Simulation summary

Q: What does DFT (PBE) give for SrScZnTaO$_6$ [F$\bar{4}$3m, #216]?
A: The m$_e$* is 1.27 m_e.

Q: What does DFT (PBEsol) give for TiSiC$_2$ [P6$_3$mc, #186] (-1.5% biaxial strain in the (0001) plane)?
A: The lowest q = 0 optical phonon frequency ν$_{opt}$ (minus sign if imaginary) is 57.62 cm^-1.

Q: What does PET-OMAD-S (machine-learned potential) give for In$_2$Ga$_3$AlP$_6$ (indium gallium aluminum phosphide) [Cm, #8] (+3% uniaxial strain along [010], other dimensions held)?
A: The ΔE vs. the undeformed cell is 7.450 meV/atom and the applied uniaxial stress (σ > 0 for tension) is 3.557 GPa.

Task: estimate the PET-OMAD-S (machine-learned potential) result for NiAs-type MoN [P63/mmc] (-3% uniaxial strain along [1-100]).
Answer: ΔE vs. the undeformed cell 12.64 meV/atom and applied uniaxial stress (σ > 0 for tension) -15.03 GPa

Task: estimate the DFT-LDA result for nickel (Ni) [Fm$\bar{3}$m, #225].
Answer: volume per atom 10 Å³/atom
Measurements on it find a volume of 10.94 Å³/atom (diffraction).

Q: What does DFT (PBE) give for SrCaTi$_2$O$_6$ (strontium calcium titanium oxide) [Cmcm, #63] (-0.75% biaxial strain in the (010) plane)?
A: The calculated E$_g$ is 2.1 eV.

Task: estimate the DFT (PBEsol) result for intermetallic PtHgIn [P3m1, #156] (P3m1 order with 67% unlike pairs).
Answer: volume per atom 22 Å³/atom

Task: estimate the DFT (PBEsol) result for Co2Pd [I4/mcm].
Answer: volume per atom 13 Å³/atom